First-principles data

| Formula | Space group | System | measured | Functional | Remark | Calculated minimum direct band gap [eV] |
|---|---|---|---|---|---|---|
| AsIO2Th2 | P4mm | - | - | PBEsol | - | 0.157 |
| ordered Mg0.75Zn0.25O | P3m1 | (11-20) in-plane biaxial strain of -3% | - | PBE+D4 | - | 2.226 |
| Hf3ZrO8 | Pmm2 | at 6 GPa | - | HSE06@PBE | - | 6.537 |
| InAlN2 | R-3m | +1% biaxial strain in the (0001) plane, other dimensions held | Al0.5In0.5N (alloy, wurtzite, P63mc): optical gap = 2.56 eV (film, sputtered on sapphire, degenerate n-type 10^20-10^21 cm-3, Burstein-Moss shifted) | GLLB-SC | - | 3.399 |
| In2ClBr | P4/mmm | - | - | GW (G₀W₀@PBE) | - | 2.016 |
| SnSSe | - | sheet | - | LDA (VWN) | - | 1.275 |
| HfTiBr5Cl3 | P1 | +3% biaxial strain in the (001) plane, other dimensions held | - | PBE+D3(BJ) | - | 1.764 |
| rutile (titanium dioxide) | - | - | smallest direct gap = 3.2 eV (rutile) | GW (G₀W₀@PBE) | - | 3.255 |
| wurtzite cadmium sulphide | P63mc | (0001) in-plane biaxial strain of -1.5% | unstrained CdS (P63mc): band gap = 2.42 eV | HSE06 | - | 2.127 |
| O6Sc2SrTi | P4/mmm | - | - | HSE06 | doubtful: the step to a band edge, which was taken from another method's bands, may not hold here | 1.145 |
| ordered KO3Br0.5Cl0.5 | R3m | - | - | HSEsol | - | 5.831 |
| tetragonal PTO | - | (001) plane strained biaxially by +1%, remaining dimensions unchanged | - | GW (G₀W₀@LDA) | - | 4.465 |
| 8H-SiC | P63mc | +0.75% biaxial strain in the (0001) plane | unstrained SiC (cubic, F-43m): smallest direct gap = 6.0 eV (300 K) | PBE+D3(BJ) | - | 3.101 |
| In3GaSe3S | P3m1 | - | - | B3LYP | - | 1.588 |
| zinc silicate | I-42d | - | Zn2SiO4 (willemite, R-3): band gap = 5.4 eV | PBE+D3(BJ) | - | 2.749 |
| O2SnZn | Cmc21 | under 1 GPa | - | LDA | - | 1.326 |
| PbSeTeZn | R3m | - | - | PBEsol | - | 1.317 |
| zinc-blende aluminum nitride | - | (110) in-plane biaxial strain of +1.6% | AlN (F-43m): smallest direct gap = 5.93 eV (film, spectroscopic ellipsometry) | PBE | - | 3.661 |
| LuO6RbTi2 | Amm2 | lattice fixed to that of KLuTi2O6 | - | HSE06 | - | 4.425 |
| ordered Zr0.5Ti0.5O2 | I-4m2 | - | Zr0.5Ti0.5O2 (alloy, Pbcn): band gap = 3.65 eV (diffuse reflectance at room temperature) | PBE | - | 2.471 |
| Cd2MgO3 | P3m1 | under 16 GPa | - | WC | - | 0.161 |
| wolframite-type InVO4 | P2/c | - | - | PBE0 | - | 3.716 |
| ordered WSe0.5Te1.5 | P3m1 | -4.5% uniaxial strain parallel to [1-100] | - | HSE06@PBE | - | 1.500 |
| Al8AsP3Sb4 | R3m | at 4.5 GPa | - | PBE0@PBE | - | 1.522 |
| Cd2In2O5 | P-3m1 | - | - | RPBE+D3 | - | 0.678 |
| Al3Ga2InN6 | P3m1 | -2% uniaxial strain parallel to [0001] | - | HSE06@PBE | - | 2.499 |
| MgCd2ZnO4 | P3m1 | - | - | HSE06@PBE | - | 1.453 |
| Ga4TeSe2S | P3m1 | +3% biaxial strain in the (0001) plane, other dimensions held | - | PBE+D3(BJ) | - | 0.361 |
| GaAl2PAs2 | P3m1 | - | - | PBE0@PBE | - | 2.932 |
| Ca2InTaO6 | P4/mmm | - | - | r²SCAN+D3(BJ) | - | 3.270 |
| In3Al2GaSe4Te2 | - | sheet, +3% uniaxial strain along a shortest lattice vector, other dimensions held | - | PBE+D4 | - | 1.611 |
| BGaNP | Pmm2 | lattice fixed to that of AlBNP | - | HSE06 | - | 0.736 |